Calculated properties

Q: What does HISS give for C11b Cr2Al in I4/mmm (+1.6% biaxial strain in the (110) plane)?
A: The density of states within about 0.2 eV of the Fermi energy is 0.383 states/eV per atom, the ⟨vF⟩ is 5.530 10⁵ m/s, the total energy per atom referenced to zero strain is 8.431 meV atom⁻¹ and the average of the two in-plane principal stresses (tension taken as positive) is 6.702 GPa.

Q: What does rev-vdW-DF2 give for HfS3Se3Sn2 in P3m1 (remark: doubtful: it includes the strain energy of another functional's geometry)?
A: The enthalpy of formation is -0.80 eV atom⁻¹.

Q: What does HSE06 give for CaCuLaPd in F-43m?
A: The enthalpy of formation is -0.48 eV atom⁻¹.

Task: estimate the HSE12 result for hcp Ni in P6_3/mmc.
Answer: average volume per atom 12.1 Å3/atom
Experimentally, Ni (Fm-3m) has a volume of 10.94 Å³/atom (293 K, diffraction).

Q: What does LDA give for CdLaZn in P6_3/mmc?
A: The density of states within about 0.4 eV of the Fermi energy is 0.755 states/eV per atom, the polycrystalline shear modulus in the Voigt-Reuss-Hill approximation is 26.50 GPa, the aggregate Young's modulus Y (VRH) is 69.20 GPa, the highest zone-center phonon frequency of the computed cell is 160.9 cm⁻¹, the VRH Poisson's ratio is 0.305 and the vL (polycrystal) is 3.536 km/s.

Task: estimate the mBEEF result for Ga2GeMgN4 in Pm (constrained to the MgAl2GeN4 lattice).
Answer: calculated smallest direct gap 2.338 eV

Task: estimate the r2SCAN result for TiSi2C3 in P3m1 (-0.5% biaxial strain in the (10-10) plane).
Answer: average volume per atom 11.2 Å3/atom

Task: estimate the EAM (force field) result for Ag4Al3 in Immm (-2% biaxial strain in the (001) plane) (remark: doubtful: it relaxed to a cell whose proportions differ from the given one's by over 8%).
Answer: lowest optical phonon frequency at Γ (imaginary shown as negative) 45.21 cm⁻¹

Q: What does r²SCAN+D3(BJ) give for Ca2V2O7 in C2/m?
A: The lowest optical phonon frequency at Γ (imaginary shown as negative) is 116.4 cm⁻¹, the mean clamped-ion dielectric constant is 3.510 and the directionally averaged long-wavelength refractive index is 1.874.

Task: estimate the rVV10 result for NbWSSe3 in P3m1 (at 8 GPa).
Answer: density of states within about 0.2 eV of the Fermi energy 0.479 states/eV per atom

Q: What does GFN1-xTB (tight binding) give for Co3Si in P6_3/mmc (uniaxially strained by +2.4% along [0001], zero transverse strain)?
A: The lowest optical phonon frequency at Γ (imaginary shown as negative) is 108.5 cm⁻¹.

Task: estimate the HSE06+BSE result for Xe in P63/mmc.
Answer: binding energy of the lowest Q = 0 exciton 1.569 eV, photon energy of the first optically allowed exciton resonance 5.814 eV and real part of the complex refractive index at 589 nm with excitonic effects 1.599
When Xe (solid, Fm-3m) is measured, the exciton binding energy is 1 eV (Frenkel exciton, gap minus lowest exciton energy) and the refractive index is 1.443 (at 546.1 nm, solid at the triple point).

Q: What does HSE06 give for ordered Cd0.5Hg0.25Zn0.25S in R3m (+2% axial strain in the [1-100] direction)?
A: The a is 4.135 Å, the c-axis length is 40.04 Å, the ρ is 5.280 g cm⁻³, the average nearest-neighbor distance is 2.475 Å, the shortest Cd–neighbor distance in the first coordination shell is 2.531 Å and the largest Cd–ligand distance in the first coordination shell is 2.548 Å.

Q: What does PBEsol give for zircon-type DyO4V?
A: The enthalpy of formation is -3.00 eV atom⁻¹.

Task: estimate the r2SCAN result for HgTl2PbBr4 in C2/m.
Answer: average volume per atom 34.5 Å3/atom

Q: What does PBEsol give for ordered Ba2BO3Br0.5Cl0.5 in P3m1?
A: The direction-averaged hole mass mh (harmonic mean) is 1.627 m0, the polycrystalline shear modulus in the Voigt-Reuss-Hill approximation is 21.67 GPa, the aggregate Young's modulus Y (VRH) is 56.81 GPa, the highest zone-center phonon frequency of the computed cell is 1204 cm⁻¹, the formation energy referenced to the P-3m1 phases of Ba2BO3Br and Ba2BO3Cl is 1.891 meV atom⁻¹ and the VRH Poisson's ratio is 0.311.

Q: What does r²SCAN+SOC give for CuPtZr6 in Pm-3?
A: The average volume per atom is 20.1 Å3/atom.

Q: What does PBEsol give for CoPt2Ni in C2/m?
A: The magnetic moment is 0.78 Bohr magnetons per atom.

Task: estimate the r2SCAN result for AuSiY in P6_3mc (remark: without LO-TO splitting).
Answer: highest-frequency Γ mode without LO–TO splitting 322 cm⁻¹

Q: What does HSE06+BSE give for scheelite-type O4ScV in I4_1/a?
A: The binding energy of the lowest Q = 0 exciton is 0.791 eV, the photon energy of the first optically allowed exciton resonance is 3.474 eV and the real part of the complex refractive index at 589 nm with excitonic effects is 2.427.

Task: estimate the LDA result for AsB2Sb in R3m (+1.5% axial strain in the [1-100] direction).
Answer: total energy per atom referenced to zero strain 2.560 meV atom⁻¹ and longitudinal stress in uniaxial tension (+) or compression (−) 3.738 GPa

Q: What does PBEsol give for ordered Mg0.25Cd0.25Zn0.5O in R3m (remark: doubtful)?
A: The κph ∥ c at room temperature is 5.471 W/mK.

Q: What does PBEsol give for As2B4InPSb2 in P1?
A: The average electron effective mass is 0.37 m0.

Q: What does CAM-B3LYP+SOC give for AgCdCuSiTe4 in I-4?
A: The second-order elastic constant C33 is 61.50 GPa, the second-order elastic constant C44 is 28.40 GPa, the VRH Poisson's ratio is 0.296, the vL (polycrystal) is 3.646 km/s, the transverse wave speed cT in a polycrystalline solid is 1.961 km/s and the Debye temperature from elastic constants is 209.0 K.

Task: estimate the Hartree-Fock result for CuGaTe4Zn2 in I-42m ((100)-plane biaxial strain: +0.8%).
Answer: average volume per atom 32.0 Å3/atom

Task: estimate the r²SCAN+rVV10 result for PtRh in P-6m2.
Answer: average volume per atom 14.5 Å3/atom

Q: What does PBEsol+D3(BJ) give for Hg2MgTe3 in Imm2 (remark: without LO-TO splitting)?
A: The highest-frequency Γ mode without LO–TO splitting is 265 cm⁻¹.

Q: What does PET-MAD-S 1.6 (machine-learned potential) give for GeO2 in Fddd?
A: The average volume per atom is 10.3 Å3/atom.
Experiment gives GeO2 (P42/mnm) a volume of 9.26 Å³/atom (diffraction).

Q: What does PBEsol give for PNO in I212121 (+0.8% uniaxial strain along [100]) (remark: without LO-TO splitting)?
A: The highest-frequency Γ mode without LO–TO splitting is 1255 cm⁻¹.

Q: What does r2SCAN give for CdTe6Zn5 in R3m?
A: The enthalpy of formation is -0.55 eV atom⁻¹.

Q: What does PBEsol give for Ta2HfC2Si in I4mm?
A: The second-order elastic constant C33 is 270.6 GPa, the second-order elastic constant C44 is 64.65 GPa, the VRH Poisson's ratio is 0.290, the vL (polycrystal) is 5.282 km/s, the transverse wave speed cT in a polycrystalline solid is 2.875 km/s and the Debye temperature from elastic constants is 394.2 K.

Task: estimate the PBEsol result for Pb3Ru5 in Cmmm.
Answer: density of states within about 0.2 eV of the Fermi energy 1.013 states/eV per atom, spin polarization near the Fermi level -27.01 %, polycrystalline shear modulus in the Voigt-Reuss-Hill approximation 46.71 GPa, aggregate Young's modulus Y (VRH) 129.3 GPa, largest on-site spin moment 0.746 μ_B and VRH Poisson's ratio 0.384